DFT-r2SCAN predicts that KRh<sub>3</sub>B<sub>2</sub> (space group P6/mmm) has a ΔE<sub>f</sub> of -0.31 eV per atom. r2SCAN+U+rVV10 fit to orders predicts that BaCoO2 (space group P3121) has a spin-wave bandwidth from exchange constants fitted to magnetic orderings of 50 meV, a Weiss temperature θ from a fit to spin-configuration energies of -313 K and a spin-wave speed c from a spin model fitted to the energies of magnetic orderings of 16.7 km s⁻¹. DFT-HSE06 gives Sc<sub>2</sub>TeO<sub>6</sub> (space group P4<sub>2</sub>/mnm) a calculated direct band gap of 4.35 eV. r2SCAN+rVV10 predicts that cinnabar (HgS) (space group P3121) has a ΔE<sub>f</sub> of -0.24 eV per atom. In the lab, it shows a formation enthalpy of -58.2 kJ/mol (298 K, red form). DFT-r2SCAN predicts that BeB<sub>2</sub>C<sub>2</sub> (space group Imm2) has a ΔE<sub>f</sub> of -0.10 eV per atom. r2SCAN+rVV10 predicts that KCaBi (space group Pnma) has a ΔE<sub>f</sub> of -0.87 eV per atom. r2SCAN+rVV10 predicts that 1T-TaSe2 (space group P-3m1) has a magnetic moment per atom of 0.00 Bohr magnetons per atom. DFT-r2SCAN gives Sr<sub>2</sub>CoTiO<sub>6</sub> (space group Fm-3m) an average volume per atom of 11.2 Å³ per atom. DFT-PBE gives pseudobrookite Fe<sub>2</sub>TiO<sub>5</sub> a mass per unit volume of 4.30 g/cm³, a formation energy with respect to competing phases of 44 meV per atom and an E<sub>coh</sub> of 5.74 eV per atom. In experiments on Fe2TiO5 (Cmcm), the density is 4.39 g/cm³ (pseudobrookite). r2SCAN+rVV10 predicts that Cs<sub>2</sub>ScInBr<sub>6</sub> (space group P-6m2) has a magnetic moment per atom of 0.00 Bohr magnetons per atom. DFT-HSE06 predicts that Cs<sub>2</sub>LiFe(CN)<sub>6</sub> (space group Fm-3m) has a calculated direct band gap of 2.64 eV. DFT-HSE06 gives double perovskite Cs<sub>2</sub>BiInBr<sub>6</sub> a calculated direct band gap of 1.02 eV. DFT-PBE gives ScOsSi (space group P-62m) a magnetic moment per atom of 0.00 Bohr magnetons per atom. DFT-PBE gives Ti<sub>2</sub>Ta<sub>3</sub>WOs<sub>4</sub> (space group Cmmm) a ΔE<sub>f</sub> of -0.45 eV per atom. DFT-r2SCAN predicts that Cr<sub>3</sub>Ga (space group Pm-3n) has a compression modulus of 92 GPa. DD-r2SCANH with spin-orbit coupling predicts that Na<sub>3</sub>AuO<sub>2</sub> (space group Fmmm) has a calculated band-gap energy of 3.65 eV. r2SCAN+U gives Cr<sub>2</sub>TcO<sub>6</sub> (space group P4<sub>2</sub>/mnm) a magnetic moment per atom of 0.78 Bohr magnetons per atom. DFT-PBE gives GdIr<sub>2</sub> (space group P6<sub>3</sub>/mmc) a ΔE<sub>f</sub> of -0.77 eV per atom. When GdIr2 (Fd-3m) is measured, the formation enthalpy is -210 kJ/mol (powder, direct synthesis calorimetry). DFT-PBE predicts that DyWB<sub>3</sub> (space group P2<sub>1</sub>/m) has a mass per unit volume of 10.93 g/cm³, a formation energy with respect to competing phases of -39 meV per atom and a DOS at the Fermi level of 0.24 per eV per atom. DFT-PBE gives Se (space group R-3) an average volume per atom of 28.0 Å³ per atom. Experimentally, Se (P21/c) has a volume of 29.25 Å³/atom (150 K, diffraction). optB88-vdW gives SrCa<sub>2</sub>Br<sub>6</sub> (space group P-31m) a magnetic moment per atom of 0.00 Bohr magnetons per atom. DFT-HSE06 predicts that Ba<sub>2</sub>YPaO<sub>6</sub> (space group R-3) has a calculated band-gap energy of 5.51 eV. r2SCAN+rVV10 predicts that K<sub>3</sub>MoS<sub>3</sub> (space group P-62m) has a ΔE<sub>f</sub> of -1.09 eV per atom. DFT-r2SCAN gives GdPtAl<sub>3</sub> (space group I4mm) (remark: the magnetic order is undecided) a magnetic moment per atom of 1.45 Bohr magnetons per atom.